Calculated properties

Ca₅Tb₄Ge₁₀(010) surface (#65) was studied in DFT-r2SCAN, where its surface energy equals 0.5 J/m2.

BeIn₂SiO₆ (#14) was studied in DFT-r2SCAN, where its density equals 5.56 g/cm³, its energy above competing phases equals 65 meV/atom and its cohesive energy equals 5.41 eV/atom.

Within r²SCAN+rVV10, ordered In₀.₇₅Ga₀.₂₅Sb (#215) is found to have a theoretical band gap of 0.1 eV.

BaAu₂Sn (#194) was studied in DFT-r2SCAN, where its bulk modulus equals 51 GPa.

K₂FeGeSi₂O₉ (#2) was studied in r²SCAN+U, where its volume equals 13 Å³/atom.

Within DFT-HSE06, Ag₂Cd₂P₃S₉ (#5) is found to have a theoretical band gap of 2.8 eV.

A neutral molybdenum monovacancy in Sc₃MoO₆ (#206) (at the Mo-rich extreme) was studied in r²SCAN+U, where its formation energy equals 3.7 eV.

The (001) surface of NaHf2Ta4Bi2 (Pmmm) was studied in DFT-r2SCAN, where its work function equals 2.7 eV.

ordered NaAlSiTeSe₂.₅S₀.₅ (#1) was studied in DFT-HSE06, where its theoretical least direct gap equals 2.66 eV and its theoretical band gap with spin-orbit coupling equals 2.66 eV.

Within DFT-r2SCAN, NaGaGeO₄ (#82) is found to have a net magnetic moment of 0.0 μB/atom.

Ta₁₂Nb₃In₃N₇ (#162) was studied in DFT-r2SCAN, where its density equals 13.16 g/cm³, its energy above competing phases equals 58 meV/atom, its cohesive energy equals 7.05 eV/atom and its states at Fermi level equals 0.43 per eV per atom.

Within r²SCAN+rVV10, Cs2TiTe3 (Cmcm) is found to have a formation energy of -1.1 eV/atom.

Within r²SCAN+rVV10, In₄SbTe₃ (#139) is found to have a volume of 29 Å³/atom.

Ir₃Cu₂Ga₇ (#160) (nonmagnetic calculation) was studied in DFT-r2SCAN, where its formation energy equals -0.3 eV/atom.

Li₂Ba₂AgAsTe₂ (#186) was studied in a fit to the RPA's screening (on r²SCAN's bands), where its inverse range of the screening equals 1.15 Å⁻¹.

Within QSGW, B1 magnesium selenide is found to have a theoretical band gap of 4.0 eV. As measured, MgSe (zinc blende, F-43m) has a band gap of 4.05 eV (300 K).

Within r²SCAN+U, Ni₃Mn₃V₄O₁₆ (#20) (remark: the magnetic order is undecided) is found to have a largest atomic moment of 4.10 μB, a magnetisation of 0.44 T and a lead of parallel spins over the best other order of -4 meV per magnetic atom.

CrMoO₄ (#12) was studied in r²SCAN+U, where its volume equals 12 Å³/atom.

ordered Cd₀.₂₅Zn₁.₇₅As₂O₇ (#1) was studied in DFT-PBEsol, where its net magnetic moment equals 0.0 μB/atom.

hexagonal diiron phosphide was studied in DFT-r2SCAN, where its volume equals 11 Å³/atom. Experimentally, it has a volume of 10.77 Å³/atom (diffraction).

TaAlGe (#63) was studied in DFT-r2SCAN, where its density equals 9.61 g/cm³, its cohesive energy equals 5.34 eV/atom and its states at Fermi level equals 0.248 per eV per atom.

Sc6CO6 (R-3m) was studied in DFT-r2SCAN, where its bulk modulus equals 168 GPa.

Ti₄GaGe (#187) was studied in DFT-r2SCAN, where its theoretical band gap equals 0.0 eV.

Within DFT-r2SCAN, Ti₂ReBe (#123) is found to have a bulk modulus of 163 GPa.

CaAgGe (Pnma) was studied in DFT-r2SCAN, where its formation energy equals -0.5 eV/atom.

Within DFT-r2SCAN, titania (TiO₂) (#12) is found to have a bulk modulus of 80 GPa. As measured, TiO2 (rutile, P42/mnm) has a bulk modulus of 206 GPa.

Within r²SCAN+U+rVV10, LuCuO₃(100) surface (#62) is found to have a surface energy of 1.5 J/m2.

LuNi (#63) was studied in DFT-r2SCAN, where its formation energy equals -0.4 eV/atom. In the lab, LuNi (Pnma) shows a formation enthalpy of -95 kJ/mol (give or take 0.023, by high-temperature direct synthesis calorimetry).

Within DFT-r2SCAN, Y₂Co₃NiGe₄ (#115) is found to have a volume of 16 Å³/atom.

Within r²SCAN+U, Ga₃CrO₆ (#38) is found to have a largest atomic moment of 2.42 μB, a magnetisation of 0.00 T and a lead of parallel spins over the best other order of -9 meV per magnetic atom.

half-Heusler HfPdSn (#216) was studied in DFT-r2SCAN, where its theoretical band gap equals 0.5 eV.

Mg₁₅SnTe₁₆ (#217) was studied in G0W0 with spin-orbit coupling, where its theoretical band gap equals 2.6 eV.